Calculated properties

[GGA-PBE] lanthanum osmium iridium boride (LaOsIrB2) (No. 43): V/N = 16 Å³ per atom
[r²SCAN] magnesium gold rhodium oxide (MgAu2RhO4) (No. 12): V/N = 12 Å³ per atom
[r²SCAN] CeB6 (Pm-3m), no spin: V/N = 10 Å³ per atom; vs observed: CeB6 (Pm-3m): volume 10.16 Å³/atom (338 K, diffraction)
[r²SCAN+rVV10] SrCuO2 (Cmcm): V/N = 14 Å³ per atom
[r²SCAN] K-La-Mn compound K8LaMn (No. 12): V/N = 65 Å³ per atom
[r²SCAN+rVV10] tripotassium arsenide (No. 194): V/N = 36 Å³ per atom; vs observed: volume 36.99 Å³/atom (diffraction)
[r²SCAN] gadolinium copper arsenide (GdCuAs2) (No. 129): V/N = 19 Å³ per atom
[GGA-PBE] cesium indium telluride (CsInTe2) (No. 15): V/N = 48 Å³ per atom
[r²SCAN] Li-Ag-In compound Li2Ag2In (No. 92): V/N = 17 Å³ per atom
[r²SCAN] potassium zirconium antimonide (KZr3Sb5) (No. 191): V/N = 32 Å³ per atom
[r²SCAN+rVV10] PtSi2O6 (No. 12): V/N = 12 Å³ per atom
[GGA-PBEsol] Bi5Re2O12 (C2/m): V/N = 14 Å³ per atom